First-principles data

## orthorhombic Ag2ScAsSe4 (Imma)
PET-MAD-S 1.6 (machine-learned potential) results
lowest zone-centre optic mode frequency (negative when imaginary): -86.34 1/cm

## hexagonal Ta-Ir-Al compound Ta2IrAl3 (P6_3/mmc), at p = 8 GPa
HSE06 results
electronic DOS in a window of about ±0.4 eV centered on the Fermi energy: 0.377 states/eV per atom

## Mg2SnSiN4 (I-42m), +1% uniaxial strain along [001]
r2SCAN results
median optical transition energy: 7.661 eV
energy difference ΔE with respect to the unstrained lattice: 0.592 meV atom⁻¹
axial stress under uniaxial loading (tensile positive): 1.749 GPa

## AgInSn (C2/m)
HISS+SOC results
electronic DOS in a window of about ±0.2 eV centered on the Fermi energy: 0.404 states/eV per atom

## rhombohedral lanthanum copper aluminum germanide LaCuAl4Ge2 (R-3m)
PBEsol results
remark: without LO-TO splitting
maximum zone-center phonon frequency (no LO-TO splitting): 303 1/cm

## rhombohedral sodium yttrium chloride (Na3YCl6) (R-3)
PBEsol results
ρ_calc: 2.350 g/cm3
nearest-neighbor distance averaged over all atoms: 2.660 Å
a-axis lattice constant: 7.008 Å
c-axis lattice parameter: 18.47 Å
average distance from the Y site to its 6 nearest neighbors: 2.618 Å
measured: a = 6.973, c = 18.684 Å (diffraction structure refinement)

## monoclinic zinc hafnium zirconium nitride Zn2HfZrN4 (P2/m)
HISS+SOC results
elastic-constant Debye temperature T_D: 399.5 K

## hexagonal silver bifluoride (AgHF2) (P6_3/mmc)
Hartree-Fock results
elastic constant C33: 53.44 GPa
elastic constant C44: 4.38 GPa
ν (Hill average): 0.394
speed of sound (longitudinal, polycrystalline): 3.085 km s⁻¹
aggregate shear-wave velocity V_S: 1.290 km s⁻¹
elastic-constant Debye temperature T_D: 173.0 K